Ge2NbTi [Pmm2, No. 25]
functional: GGA-PBE
enthalpy of formation: -0.34 eV per atom

GeO6PbW [P2, No. 3]
functional: GGA-PBE
remark: doubtful: it includes the strain energy of another functional's geometry
enthalpy of formation: -1.65 eV per atom

AlGaNP [P3m1, No. 156]
functional: GGA-PBE
enthalpy of formation: -0.38 eV per atom

platinum silicide (PtSi) [P6_3mc, No. 186]
functional: PET-MAD-S 1.6 (machine-learned potential)
remark: doubtful: it relaxed to a cell whose proportions differ from the given one's by over 8%
enthalpy of formation: -0.38 eV per atom
experimental value: PtSi (Pnma): formation enthalpy -120 kJ/mol (298.15 K)

CrN2W [P-3m1, No. 164]
functional: GGA-PBE
enthalpy of formation: -0.34 eV per atom

Al5AsInN5 [P3m1, No. 156]
functional: DFT-LDA
remark: doubtful: it includes the strain energy of another functional's geometry
enthalpy of formation: -1.23 eV per atom

TiNbO4 [Cmmm]
functional: WC
enthalpy of formation: -2.96 eV per atom

Al3InN4 [I4/mmm]
functional: GGA-PBE
remark: doubtful: it includes the strain energy of another functional's geometry
enthalpy of formation: -0.81 eV per atom

ordered HfSe0.5Te1.5 [P3m1, No. 156]
functional: r²SCAN
remark: doubtful: it includes the strain energy of another functional's geometry
enthalpy of formation: -0.94 eV per atom

Ba2HfO6Pb [P4/mmm, No. 123]
functional: GGA-PBE
enthalpy of formation: -2.55 eV per atom

Sc6Te2Ti [P-62m, No. 189]
functional: DFT-LDA
enthalpy of formation: -0.61 eV per atom

ordered Nb0.25Ta0.75O2 [Cm, No. 8]
functional: GGA-PBE
remark: doubtful: it includes the strain energy of another functional's geometry
enthalpy of formation: -2.57 eV per atom

CaHgBr3 [R3c]
functional: PET-MAD-S 1.6 (machine-learned potential)
enthalpy of formation: -1.51 eV per atom

AlAs3BiIn3 [Amm2, No. 38]
functional: GGA-PBEsol
enthalpy of formation: -0.11 eV per atom

AgAu [Fd-3m, No. 227]
functional: r²SCAN
remark: doubtful: it includes the strain energy of another functional's geometry
enthalpy of formation: -0.05 eV per atom
experimental value: Ag0.5Au0.5 (alloy, Fm-3m): formation enthalpy -0.0412 eV/atom (solid solution)

tetragonal SrSnO3 [I4/mcm]
functional: GGA-PBE
enthalpy of formation: -2.19 eV per atom

ordered Ba0.5Sr0.5HfO3 [P4/mmm, No. 123]
functional: SCAN
remark: doubtful: it includes the strain energy of another functional's geometry
enthalpy of formation: -3.73 eV per atom

PtSnTh [F-43m, No. 216]
functional: r²SCAN
enthalpy of formation: -1.19 eV per atom

CoTi2O4 [Fd-3m]
functional: GGA-PBEsol
remark: doubtful
enthalpy of formation: -2.40 eV per atom

PdPtS2Se2 [P2_1, No. 4]
functional: r²SCAN
remark: doubtful: it includes the strain energy of another functional's geometry
enthalpy of formation: -0.34 eV per atom

CuGeIn2O6 [P-6m2, No. 187]
functional: MACE-MPA-0 (machine-learned potential)
enthalpy of formation: -1.39 eV per atom

AlTaC2 [P3m1]
functional: GGA-PBE
remark: doubtful: it includes the strain energy of another functional's geometry
enthalpy of formation: 0.01 eV per atom

Fe2Co3Ni3 [P4mm]
functional: GGA-PBE
remark: doubtful: it includes the strain energy of another functional's geometry
enthalpy of formation: -0.03 eV per atom

ordered In1.5Ga0.5AsBi [P-4m2, No. 115]
functional: DFT-LDA
remark: doubtful: it includes the strain energy of another functional's geometry
enthalpy of formation: -0.03 eV per atom